Sr₂TeH₂ (I4/mmm)
functional: r2SCAN+SOC
computed max. energy gap near EF: 2.030 eV
computed occupied-unoccupied gap: 2.030 eV

GaSi₃C₃N (Pm), neutral gallium-site vacancy (V_Ga), periodic cell with 32 atoms
functional: hybrid DFT (HSE06)
computed max. energy gap near EF: 1.334 eV
computed occupied-unoccupied gap: 0.251 eV
total magnetic moment per cell: 3 Bohr magnetons
highest spin moment of any atom: 0.501 Bohr magnetons

LaBiAl2O6 (R3)
functional: hybrid DFT (HSE06)
computed max. energy gap near EF: 4.695 eV
computed occupied-unoccupied gap: 4.695 eV

Al₆P₃As₂Sb (Cm), neutral arsenic antisite on the phosphorus site (As_P) (site 2 of 3), periodic cell with 72 atoms
functional: AM05
computed max. energy gap near EF: 0.817 eV
computed occupied-unoccupied gap: 0.817 eV

ordered Cd₀.₇₅Zn₀.₂₅S₀.₂₅Te₀.₇₅ (Amm2), neutral zinc-site vacancy (V_Zn), periodic cell with 32 atoms
functional: hybrid DFT (HSE06)
computed max. energy gap near EF: 1.413 eV
computed occupied-unoccupied gap: 0.000 eV

PbKF₂Br (C2/c), barium atom occupying a potassium lattice site (Ba_K), 1-in-6 replacement
functional: r2SCAN+rVV10
computed max. energy gap near EF: 3.976 eV
computed occupied-unoccupied gap: 0.000 eV

ordered In₀.₂₅Ga₀.₂₅Al₀.₅N (P4̄2c), neutral gallium-site vacancy (V_Ga), periodic cell with 32 atoms
functional: DSH
remark: doubtful
computed max. energy gap near EF: 0.751 eV

wolframite-type GaTaO4 (P2/c), Ir substituting for Ta, 1 in 4
functional: optB88-vdW
computed max. energy gap near EF: 1.651 eV
computed occupied-unoccupied gap: 0.000 eV
expt.: undoped GaTaO4 (P2/c): band gap 4.61 eV (powder, diffuse reflectance)

InCd₂AgSe₄ (I4̄2m), zinc atom occupying a silver lattice site (Zn_Ag), 1-in-4 replacement
functional: hybrid DFT (HSE06)
computed max. energy gap near EF: 1.042 eV
computed occupied-unoccupied gap: 0.000 eV

Sc₂LuYO₆ (R3)
functional: DD-RSH-CAM
computed max. energy gap near EF: 7.705 eV
computed occupied-unoccupied gap: 7.705 eV

LaSF (P63/mmc)
functional: DFT (r2SCAN)
computed max. energy gap near EF: 2.321 eV
computed occupied-unoccupied gap: 2.321 eV
expt.: LaSF (P4/nmm): band gap 2.71 eV (powder, diffuse reflectance)

Al₃Ga₃AsSb₅ (P3m1)
functional: r2SCANh
computed max. energy gap near EF: 1.074 eV
computed occupied-unoccupied gap: 1.074 eV